When HfCuGa (P63/mmc) is calculated with r2SCAN meta-GGA, the density is 10.84 g/cm³, the energy above competing phases is 44 meV/atom, the cohesive energy is 4.82 eV/atom and the states at Fermi level is 0.63 per eV per atom.
When Ti2SiC (P63/mmc) is calculated with r2SCAN meta-GGA, the bulk modulus is 174 GPa.
When Pb2CoWO6 (C2/m, #12) is calculated with r2SCAN+rVV10, the electron effective mass is 1.38 electron masses.
We ran HSE06+D3 on Cd2ZnSe2S (Cmc21, #36) and found that its calculated band gap is 2.09 eV.
We ran DD-r2SCANH with spin-orbit coupling on Ag2ZnSnSeS3 (Cm, #8) and found that its excess of the least direct gap over the band gap by DD-r2SCANH is 0.00 eV.
When RbB3O5 (P212121) is calculated with r2SCAN meta-GGA, the shear modulus is 21 GPa and the Young's modulus is 50 GPa.
We ran r2SCAN+rVV10 on CsNi(SCN)3 (P21/c, #14) and found that its magnetic moment is 0.00 μB per atom.
We ran DFT-LDA on MnP-type NiSi (Pnma, #62) and found that its bulk modulus is 195 GPa. As measured, it has a bulk modulus of 165 GPa (powder, 300 K, synchrotron X-ray diffraction in a diamond anvil cell).